Calculated properties

- calcium-ferrite-type CaCr2O4: r2SCAN+U formation energy -2.71 eV per atom [measured: formation enthalpy -1830 kJ/mol (298 K, thermochemical tables)]
- intermetallic Cu5Sn2 (No. 166): DFT (r2SCAN) net magnetic moment μ 0.00 μ_B/atom
- In4 Sb2 Te3 (No. 44): r2SCAN+rVV10 shear modulus of elasticity 15 GPa, Young's modulus 38 GPa
- Mn17O4(AsO6)2(AsO4)4 (P-1): r2SCAN+U shear modulus of elasticity 51 GPa, Young's modulus 134 GPa
- CmZnPO (No. 166): DFT (r2SCAN) largest atom-resolved magnetic moment 6.35 μ_B, μ0M 0.00 T, energy change from FM to the most stable non-FM ordering -27 meV per magnetic atom
- silver platinum oxide AgPtO3 (No. 148), (0001) slab, slab: large: DFT (r2SCAN) r²SCAN ΔE_ads(O) 3.37 eV, *OOH adsorption energy ΔE from r2SCAN 4.31 eV, E_ads(O) − E_ads(OOH) (r²SCAN) -0.94 eV
- erbium copper antimonide Er3Cu3Sb4 (No. 220): DFT (r2SCAN) average volume per atom 21.4 Å3/atom
- beryllium silicon nitride (No. 115): DFT (r2SCAN) calculated density 3.27 g/cm3, energy above the convex hull of competing phases 9 meV atom⁻¹, crystal binding energy relative to isolated atoms 5.90 eV per atom [measured: BeSiN2 (wurtzite, P63mc): density 3.24 g/cm³ (X-ray density)]
- Co5Rh16Ge7 (P4/mmm): DFT (r2SCAN) average volume per atom 14.2 Å3/atom
- lanthanum beryllium silicide La4Be61Si6 (No. 150): DFT (r2SCAN) calculated bandgap energy 0.00 eV
- manganese iron niobium oxide Mn2FeNbO6 (No. 146): r2SCAN+U+rVV10 largest atom-resolved magnetic moment 4.15 μ_B, μ0M 0.00 T, energy change from FM to the most stable non-FM ordering -73 meV per magnetic atom
- Al3 Ir8 Li3 Sn5 Ta8(100) (No. 25): DFT (r2SCAN) (remark: may be polar) surface energy per unit area 2.35 J/m2
- manganese aluminum carbide Mn3AlC (No. 62): DFT (r2SCAN) formation energy -0.16 eV per atom
- As4 K1 Sc5 Te2 (No. 164): DFT (r2SCAN) B0 63 GPa
- ZrSi (Fm-3m): DFT (r2SCAN) average volume per atom 19.7 Å3/atom [measured: ZrSi (Cmcm): volume 17.49 Å³/atom (diffraction)]
- Mo5 Pb1 Sb1 Tc3 W10 (No. 38): r2SCAN+rVV10 net magnetic moment μ 0.00 μ_B/atom
- Be3 Ge1 N5 P1(21-1) (No. 5): DFT (r2SCAN) (remark: may be polar) surface energy per unit area 2.53 J/m2
- Al2 As2 Cs1 Ga1 Te2(001) (No. 119): r2SCAN+D3 ionization energy (IE) calculated with a semilocal XC functional 1.14 eV, depth of the conduction band minimum below the vacuum level in semilocal DFT -0.27 eV
- La1 O24 Sb2 W4 Y5 (No. 3): DFT (r2SCAN) formation energy -2.91 eV per atom
- calcium dioxide (No. 205): hybrid DFT (HSE06) calculated bandgap energy 5.73 eV
- Ti5ON3 (R3m): DFT (r2SCAN) average surface energy γ_avg of the Wulff particle 1.56 J/m2, percentage area of the main crystallographic form in the equilibrium habit 97 %, flatness of the Wulff construction 1, equilibrium crystal shape (ECS) elongation 1, degree of sphericity of the equilibrium crystal habit 0.81, formation energy at a particle size of 5 nm -1.790 eV per atom
- Ba1 O5 Si1 Ti1 (No. 15): hybrid DFT (HSE06) calculated bandgap energy 4.18 eV
- thallium titanium sulfide Tl4TiS4 (No. 11): r2SCAN+rVV10 net magnetic moment μ 0.00 μ_B/atom
- Y2AcSe4 (Cmcm), (130) surface: DFT (r2SCAN) surface energy per unit area 0.57 J/m2
- lithium calcium hafnium nitride Li2CaHf2N4 (No. 166): hybrid DFT (HSE06) calculated direct band gap 2.94 eV, calculated band-gap energy (incl. SOC) 2.00 eV
- intermetallic TiV2Tc2 (No. 139): DFT (r2SCAN) net magnetic moment μ 0.00 μ_B/atom
- B6 Li1 Si1(11-23) (No. 166): DFT (r2SCAN) surface energy per unit area 2.09 J/m2
- MAX-phase Hf2GeC(10-10): DFT (r2SCAN) surface energy per unit area 1.81 J/m2
- NbO(AsO4) (P4/n): an optimally tuned hybrid (PBE-based) optimally tuned short-range exact-exchange fraction 22.5 %, WF spread Ω for the orbital used to tune the hybrid 1.11 Å²
- LiAu5 (P6/mmm): DFT (r2SCAN) mean energy for a set of vacant lattice sites 0.58 eV
- calcium bismuth iodide Ca5Bi2I4 (No. 10): r2SCAN+rVV10 net magnetic moment μ 0.00 μ_B/atom
- Cu1 Mo7 N32 Tc1 Zn23 (No. 8): r2SCANh average volume per atom 12.0 Å3/atom